* wolframite-type MgWO4 (P2/c): r²SCAN bulk modulus K 150 GPa [measured: bulk modulus 144 GPa (single crystal, high-pressure single-crystal diffraction of Macavei and Schulz)]
* TlTiF4 (P4/mmm, #123): r²SCAN enthalpy of formation -3.08 eV atom⁻¹
* LiTl2 (I4/mmm, #139): the RPA on formation and cohesion (on PBEsol's orbitals) cohesive energy E_coh from ACFDT-RPA 2.04 eV atom⁻¹, energy of formation from the elements within the RPA -0.12 eV atom⁻¹
* Sr2MgReO6 (I4/m): r²SCAN ρ 6.53 g/cm3, signed distance to the hull of all other phases (positive above) -38 meV per atom, atomization energy per atom 5.71 eV atom⁻¹, DOS at the Fermi level 0.36 per eV per atom
* SrHgCdF6 (P-6): r²SCAN+rVV10 ρ 7.44 g/cm3, signed distance to the hull of all other phases (positive above) 11 meV per atom, atomization energy per atom 3.85 eV atom⁻¹
* Na3SnF5 (P2/m): r²SCAN ρ 3.22 g/cm3, signed distance to the hull of all other phases (positive above) 198 meV per atom, atomization energy per atom 3.80 eV atom⁻¹
* Ba2SrWO6 (Fm-3m, #225): PBE0 calculated VBM–CBM gap 5.03 eV
* Mn5Co2PtAs2 (P4_2/mmc, #131), transition: Néel: PBE force theorem, mean field Néel temperature in the mean-field approximation (force theorem) 1154 K
* Bi3GaO6 (R3, #146): r²SCAN+rVV10 ρ 9.21 g/cm3, atomization energy per atom 4.17 eV atom⁻¹
* KGe2Te2 (P-3m1, #164): r²SCAN+rVV10 enthalpy of formation -0.22 eV atom⁻¹
* Na2CN2 (C2/m): HSE calculated VBM–CBM gap 4.51 eV
* Tl2HfF6 (C2/c, #15): HSE calculated VBM–CBM gap 4.65 eV
* TaFeP (F-43m, #216): r²SCAN bulk modulus K 234 GPa
* NbVB (Cmcm, #63): r²SCAN (remark: the magnetic order is undecided) net spin moment 0.00 μ_B/atom
* Li5SmZn2 (P4/mmm, #123): r²SCAN enthalpy of formation -0.11 eV atom⁻¹
* CrBr2 (P2_1/c, #14): r²SCAN+rVV10 calculated minimum direct energy gap 0.98 eV